First-principles data

Crystal  Space group  System  Theory  Remark  Result  measured
Sr3STe2  I4/mmm  -  LDA  -  cell volume per atom 32.1 Å3/atom  -
BiSO  I4/mmm, no. 139  -  PBEsol  -  ρ_calc 7.686 g/cm³; ⟨dNN⟩ 2.246 Å; unit-cell parameter a 3.909 Å; unit cell dimension c 14.53 Å; mean distance between the S site and its first-shell neighbors 2.066 Å  -
cubic cesium cadmium trichloride  Pm-3m, no. 221  -  MN12-SX  -  calculated direct band gap 4.053 eV  CsCdCl3 (P63/mmc): optical gap = 4.75 eV (optical absorption)
Ta2NbC3  Amm2  -  SevenNet-l3i5 (machine-learned potential)  -  highest Γ-point phonon frequency of the simulation cell 688.8 cm⁻¹  -
FePt2Ni  P4/mmm, no. 123  -  PBEsol  -  lowest Γ-point phonon frequency excluding acoustic modes (imaginary reported as negative) 103.5 cm⁻¹  -
CdZn2S2Te  P3m1, no. 156  -  mBJ  -  electron effective mass 0.24 m_e  -
YScIn2N4  P4mm, no. 99  (001) plane strained biaxially by -2%  SevenNet-l3i5+D3(BJ) (machine-learned potential)  -  lowest Γ-point phonon frequency excluding acoustic modes (imaginary reported as negative) 103.9 cm⁻¹  -
PtRhB2  I-4m2, no. 119  under 4.5 GPa pressure  PBEsol  -  cell volume per atom 12.9 Å3/atom  -
ScSi2 (scandium disilicide)  P6/mmm, no. 191  -  PBEsol  without LO-TO splitting  highest-frequency Γ mode without LO–TO splitting 454 cm⁻¹  -
Mo2PtRh  Pmm2, no. 25  -  HSE06  -  DOS within ~0.2 eV of EF 0.458 states/eV per atom; mean Fermi velocity ⟨vF⟩ 6.451 10⁵ m/s  -
La2InFeO6  R-3, no. 148  -  HISS  not the ground state; doubtful  electron effective mass 1.70 m_e  -
Ag3Sb  Pmmn, no. 59  -  WC  -  calculated band-gap energy 0.00 eV  Ag3Sb (phase not stated): band gap = 0 eV (metallic, no gap)
RuPtP  F-43m, no. 216  -  SevenNet-l3i5 (machine-learned potential)  -  cell volume per atom 15.1 Å3/atom  -
Au4SnSb  P4/mmm  -  r2SCAN  -  ρ_calc 13.98 g/cm³; ⟨dNN⟩ 2.760 Å; unit-cell parameter a 3.830 Å; unit cell dimension c 8.322 Å; ⟨d⟩ from the Au site to its 10 NNs 2.989 Å  -
Zr2AlN  R-3m  -  r2SCAN  -  ρ_calc 5.652 g/cm³; ⟨dNN⟩ 2.448 Å; unit-cell parameter a 3.234 Å; unit cell dimension c 21.75 Å; ⟨d⟩ from the Al site to its 12 NNs 3.113 Å  -
In6NP5  Pmm2  -  GFN1-xTB (tight binding)  -  lowest Γ-point phonon frequency excluding acoustic modes (imaginary reported as negative) 42.68 cm⁻¹  -
RuNi2Ag  R-3m  on the lattice of CoNi2Ag  r²SCAN-L  -  DOS within ~0.2 eV of EF 1.061 states/eV per atom  -
LuY3Ag2  P4/mmm  -  PBEsol  -  ρ0λ within the basal plane 11.50 10⁻¹⁶ Ω m²; ρλ figure of merit for c-axis transport 50.42 10⁻¹⁶ Ω m²; νH 0.283; longitudinal wave velocity of the polycrystalline aggregate 3.722 km s⁻¹; polycrystalline shear wave velocity 2.047 km s⁻¹; Debye temperature derived from elastic moduli 231.8 K  -
BaHfP2O8  P-3m1  -  MACE-MPA-0 (machine-learned potential)  -  c11 121.3 GPa; c12 107.8 GPa; c13 27.73 GPa; c33 67.99 GPa; c44 2.50 GPa  -
NaBiHf2O6  Imm2, no. 44  under uniaxial strain of -1% in the [001] direction  r2SCAN  without LO-TO splitting  highest-frequency Γ mode without LO–TO splitting 801 cm⁻¹  -
Mo3S4Se2  P3m1, no. 156  using the Zr3S4Se2 cell parameters  HISS  -  calculated band-gap energy 0.00 eV  -
ordered In0.5Ga0.5P0.5Sb0.5  Pmm2, no. 25  -  CHGNet 0.3.0 (machine-learned potential)  doubtful: it relaxed to a cell whose proportions differ from the given one's by over 8%; without LO-TO splitting  highest-frequency Γ mode without LO–TO splitting 234 cm⁻¹  -
BaWF6  Fm-3m, no. 225  under uniaxial strain of +1% in the [001] direction  r2SCAN  -  E_strain 0.827 meV/atom; uniaxial tensile stress (negative in compression) 1.014 GPa  -
NaFeS3  R-3  +2% biaxial strain in the (0001) plane  vdW-DF3-opt1  -  cell volume per atom 18.7 Å3/atom  -
Fr2AgAsCl6  Fm-3m, no. 225  (001) plane strained biaxially by +2.4%  r2SCAN  -  E_strain 4.047 meV/atom; direction-averaged in-plane stress σip (positive for tension) 0.859 GPa  -
MgIn4As4Se  R3m, no. 160  -  r2SCAN  doubtful: the gap is so narrow that the bands may be inverted  directionally averaged hole effective mass (harmonic mean) 0.089 m_e  -
Ba4BiP3O10  P1  -  SevenNet-0+D3(BJ) (machine-learned potential)  -  bulk modulus B 45 GPa  -
NbVN2  Imm2, no. 44  -  HSE12s  -  DOS within ~0.2 eV of EF 0.046 states/eV per atom  -
Lu6As2PSb3  C2/m, no. 12  -  MACE-MPA-0 (machine-learned potential)  -  cell volume per atom 25.1 Å3/atom  -
Sn3Zn3Te5Se  Cm, no. 8  -  HSE06  -  calculated direct band gap 0.826 eV; directionally averaged hole effective mass (harmonic mean) 0.213 m_e  -
CdVO3  Cmcm, no. 63  -  PBEsol  without LO-TO splitting  highest-frequency Γ mode without LO–TO splitting 943 cm⁻¹  -
Ga3BN2P2  P-4m2, no. 115  -  MACE-MPA-0 (machine-learned potential)  -  Hill-averaged shear modulus GH 51.74 GPa; Young's modulus (Voigt–Reuss–Hill average) 130.9 GPa; c11 160.0 GPa; c12 35.56 GPa; c13 72.66 GPa; c33 160.9 GPa  -